Li2ZrN2 (P-3m1): calculated and measured properties

Lattice constant a
- calculated, DFT (PBEsol): 3.259 Å
- calculated, DFT (PBE): 3.287 Å
- experiment: 3.282 Å
- experiment: 3.285 Å (powder diffraction)

Lattice constant c
- calculated, DFT (PBE): 5.468 Å
- calculated, DFT (PBEsol): 5.42 Å
- experiment: 5.461 Å (powder diffraction)
- experiment: 5.46 Å